Pd3PtAl8 in Pm-3m, No. 221 by DFT-r2SCAN → energy of mixing from PdAl2 and PtAl2 in the Fm-3m structure 1.630 meV/atom
LaAuCdGe2 in I-4m2 by MACE-MPA-0 (machine-learned potential) → energy of formation -0.51 eV per atom
TaPdGe in P6_3mc, No. 186 by DFT-PBEsol → resistivity times mean free path, ρλ (in the basal plane) 25.05 10⁻¹⁶ Ω m², resistivity times mean free path, ρλ (along c) 12.55 10⁻¹⁶ Ω m², Poisson's ratio (Hill average) 0.366, longitudinal speed of sound in a polycrystal 4.487 km/s, transverse speed of sound in a polycrystal 2.061 km/s, elastic Debye temperature 276.7 K
Ce2N2S in P-3m1, No. 164 by PET-OMat-S (machine-learned potential) → lowest optical phonon at the zone centre (negative if imaginary) 113.4 cm⁻¹
Ga4S4TeSe in Imm2 by LAK → hole mass (harmonic mean over directions) 2.246 m_e
Zr6Sn2O in Fm-3m, No. 225, on the lattice of Ti6Sn2O by DFT-HSE06 → calculated band gap 0.00 eV
CdAs2PbO6 in R3, No. 146 by DFT (LDA) → volume 14.9 Å³ per atom
Ba4CuZn in P4/mmm, No. 123, on the lattice of Ba4AgZn by optPBE-vdW → density of states within about 0.2 eV of the Fermi level 1.193 states/eV per atom
Ca4Si2SeS7 in Pm by DFT-HSE06 → calculated band gap 3.91 eV
chalcopyrite ZnSnN2 by DFT-HSE06 → energy of formation 0.03 eV per atom
Cs2Te5 in C2/m, on the lattice of Rb2Te5 by DFT-HSE06 → calculated smallest direct gap 1.262 eV
LuIn2GaO6 in P-6m2, No. 187 by DFT-r2SCAN (remark: without LO-TO splitting) → top optical phonon 689 cm⁻¹
LuGe2TaO8 in I-4, on the lattice of ScGe2TaO8 by DFT-HSE06 → calculated band gap 5.25 eV
NaLi3Se2 in P-4m2, No. 115 by PET-MAD-S 1.6+D3(BJ) (machine-learned potential) → lowest optical phonon at the zone centre (negative if imaginary) 98.10 cm⁻¹, mean lattice thermal conductivity at 300 K 3.365 W/(m K), lattice thermal conductivity across the c axis at 300 K 3.609 W/(m K), lattice thermal conductivity along the c axis at 300 K 2.877 W/(m K), mean lattice thermal conductivity at 300 K with a single isotope of each element 3.425 W/(m K)
Ti3CoIr2Al6 in Cmmm, No. 65 by DFT-PBEsol (remark: doubtful: it relaxed to a cell whose proportions differ from the given one's by over 8%) → energy of formation -0.60 eV per atom
GaAl2PBi2 in P3m1 by PET-OMAD-S (machine-learned potential) → energy of formation 0.03 eV per atom
TiSnTe2Se2 in C2 by DFT-r2SCAN → volume 34.5 Å³ per atom
NiCuTe in P4/nmm, No. 129 by DFT-PBEsol → resistivity at 300 K 24.4 μΩ cm
BaZn3In in I4mm, No. 107 by DFT-r2SCAN → volume 23.9 Å³ per atom
K2MgGeCl6 in R-3 by DFT-r2SCAN → calculated band gap 3.76 eV
MnPt5 in Cmmm by DFT-PBEsol → bulk modulus 257 GPa
Nb2MoRu9 in P-3m1, No. 164 by DFT-HSE06 → calculated band gap 0.00 eV
K2PdF6 in P-3m1, No. 164 by DFT-r2SCAN (remark: without LO-TO splitting) → top optical phonon 591 cm⁻¹
LiRuF6 in R-3 by TASK → largest spin moment on one atom 2.270 μB
CoMoN2 in P6_3/mmc, No. 194 by optB88-vdW+SOC → density of states within about 0.2 eV of the Fermi level 0.723 states/eV per atom, largest spin moment on one atom 2.306 μB, largest orbital moment on one atom, in size 0.128 μB
ScPOTeSe2 in P1, No. 1 by DFT-PBEsol (remark: doubtful) → static permittivity 15.4
Pt3Ni2Au in P4/mmm, No. 123 by AM05 → net moment 0.37 μB per atom
YSi2NbO8 in I-4m2, No. 119, on the lattice of LaSi2NbO8 by DFT-PBEsol → calculated band gap 2.45 eV
SiSn in Pmma, No. 51, +3.6% biaxial strain in the (001) plane, other dimensions held by GFN1-xTB (tight binding) → energy relative to the unstrained cell 30.02 meV/atom, mean in-plane stress, positive in tension 4.493 GPa
B31 NiSi, +1.5% uniaxial strain along [010] by DFT-PBEsol → resistivity at 300 K 8.3 μΩ cm [measured: unstrained NiSi (Pnma): resistivity = 14 μΩ cm]
AlN in R3m by mTASK → calculated smallest direct gap 6.054 eV [measured: AlN (F-43m): smallest direct gap = 5.93 eV (film, spectroscopic ellipsometry)]
Li3BrICl in Cc, No. 9, +1.5% biaxial strain in the (100) plane by GW (G0W0@r2SCAN) → calculated band gap 7.02 eV